[WC] Be2Mg2Se3S (space group Cm) (remark: doubtful: it includes the strain energy of another functional's geometry): formation energy per atom = -1.0 eV per atom
[GGA-PBEsol] Mn2AuC (space group C2/m, No. 12): mean atomic volume = 12 A^3/atom
[PET-OMat-S (machine-learned potential)] MgLaNi2P2 (space group P-3m1, No. 164) (remark: without LO-TO splitting): maximum zone-center phonon frequency (no LO-TO splitting) = 311 cm-1
[DFT-LDA] Y4CNS2 (space group P2/m, No. 10): electronic DOS in a window of about ±0.2 eV centered on the Fermi energy = 0.224 states/eV per atom
[LAK] LaYGa2 (space group Amm2, No. 38): mean atomic volume = 27 A^3/atom
[r2SCAN+D3(BJ)] NbMoSe3Te (space group P3m1), -2% biaxial strain in the (0001) plane: lowest ω_opt(Γ) (< 0 if imaginary) = 24.33 cm-1
[r2SCAN meta-GGA] TaV2MoP4 (space group Pmm2, No. 25): electron-phonon coupling parameter = 0.262, electron mean free path at 300 K = 6.030 nm
[HSE06 hybrid DFT] In3AlAs4 (space group P3m1, No. 156), +1.5% (0001) biaxial strain, out-of-plane dimension fixed: average nearest-neighbor distance ⟨d_NN⟩ = 2.595 angstrom, shortest As–X distance (X in the first shell) = 2.479 angstrom, largest As–ligand distance in the first coordination shell = 2.672 angstrom
[GGA-PBEsol] Pd2B (space group C2/m): mean atomic volume = 12 A^3/atom; vs lab value: Pd2B (Pnnm): volume 12.47 Å³/atom (diffraction)
[RS-DDH] CsNaPtH2 (space group R3m, No. 160): calculated energy band gap = 3.5 eV
[rev-vdW-DF2] ZnGeSe2 (space group P3m1): CBM effective mass = 0.24 m0
[SOGGA] InSnBi (space group F-43m): mean atomic volume = 32 A^3/atom
[SCAN+rVV10] Li2ZnGeTe4 (space group I-4, No. 82): mean atomic volume = 29 A^3/atom
[HSE06 hybrid DFT] MgZn4Te5 (space group I-4m2, No. 119): c13 = 35.69 GPa, c33 = 65.21 GPa, c44 = 27.16 GPa, Poisson's ratio ν_H in the Hill approximation = 0.297, longitudinal wave speed c_L in a polycrystal = 3.784 km s⁻¹, transverse sound velocity v_t of the polycrystalline aggregate = 2.034 km s⁻¹
[WC] dicobalt carbide (space group Pnnm, No. 58): lowest ω_opt(Γ) (< 0 if imaginary) = 156.0 cm-1
[r2SCAN+D3(BJ)] CaMgAsCl (space group R-3m, No. 166), pressurized to 3 GPa: mean atomic volume = 22 A^3/atom